Simulation summary

formula & symmetry & system & method & remark & V/N [Å^3/atom] & measured \\
\hline
trigonal BaCaZn2Sn2 & P-3m1 & - & PBEsol & doubtful: it relaxed to a cell whose proportions differ from the given one's by over 8% & 26.3 & - \\
trigonal KCdSbCl6 & P312 & - & PET-OMAD-S (machine-learned potential) & - & 30.4 & - \\
HfMn3CuZn & R3m & - & HSE03+SOC & - & 13.1 & - \\
triclinic MgZnCdO3 & P1 & - & r2SCAN & - & 13.1 & - \\
orthorhombic LaYCo & Immm & - & HSE06 & - & 26.2 & - \\
SrGeTeO6 & P312 & - & PET-OMAD-S (machine-learned potential) & - & 13.8 & volume = 13.34 Å³/atom (diffraction) \\
tetragonal MgTl2SiSe4 & I-42m & (001) plane strained biaxially by -1% & SCAN & - & 26.3 & - \\
monoclinic CrCu4 & C2/m & - & HSE06 & - & 11.8 & - \\
orthorhombic aluminum orthoniobate & Cmmm & under uniaxial strain of -1.5% in the [100] direction & SCAN & - & 10.1 & - \\
trigonal W2Mo2S7Se & P3m1 & (0001) plane strained biaxially by +1.5% & rVV10 & - & 19.3 & - \\
Zr2Al & I4/mcm & +1.5% uniaxial strain along [100] & HSE06 & - & 21.1 & - \\
Ta2ZrSi6 & C222 & - & PET-OMat-S (machine-learned potential) & - & 15.3 & - \\
NOClF4 & I4cm & at 3 GPa & r2SCAN+D4 & - & 12.6 & - \\
cubic BaThF6 & Fm-3m & - & r2SCAN+D3(BJ) & - & 28.1 & - \\
Au2AgIn2Sn & P-4m2 & - & PET-OMat-S (machine-learned potential) & - & 23.9 & - \\
LiScS2 & I41/amd & - & HSE06 & - & 17.7 & - \\
tetragonal beryllium monoxide & P42/mnm & (110) plane strained biaxially by +2% & r2SCAN & - & 7.4 & unstrained BeO (P42/mnm): volume = 6.97 Å³/atom (diffraction) \\
Ga3PSb2 & P3m1 & at 1 GPa & mBEEF & doubtful: the cell isn't fully relaxed & 25.4 & - \\
tetragonal BaAu2O4 & I41/a & - & rev-vdW-DF2 & - & 15.4 & volume = 15.14 Å³/atom (diffraction) \\
3R-niobium(IV) selenide & - & under uniaxial strain of -1% in the [11-20] direction & LDA & - & 20.2 & unstrained NbSe2 (R3m): volume = 21.62 Å³/atom (diffraction) \\
trigonal Sn3Ge8Pb & P3m1 & (11-20) plane strained biaxially by -0.75% & GFN1-xTB (tight binding) & - & 27.3 & - \\
Mo3Co3Al2 & R32 & - & SG4 & - & 13.1 & - \\
rhombohedral Ga5N2PAs2 & R3m & - & HSEsol & - & 17.0 & - \\
reidite (ZrSiO4) & I41/a & +2.4% biaxial strain in the (001) plane & LDA & - & 9.8 & unstrained ZrSiO4 (I41/a): volume = 9.81 Å³/atom (diffraction) \\